Compound, Space group, Case, experiment, Method, Result
FeMnNiPd, "P4mm, no. 99", +1.12% shear strain between [100] and [001], -, LDA, magnetic moment per atom 1.82 μB per atom
monoclinic LaO4Ta, -, -0.5% uniaxial strain along [010], "LaO4Ta (monoclinic P21/c): a = 7.63, b = 5.579, c = 7.822 Å (ceramic, 303 K, powder diffraction, on the paper's own axes)", r²SCAN, a-axis lattice constant 7.687 Å; b-axis lattice constant 5.548 Å; cell parameter along the c axis 7.830 Å; ρ 7.783 g/cm³; average nearest-neighbor distance 2.031 Å; minimum distance from O to its nearest neighbors 1.922 Å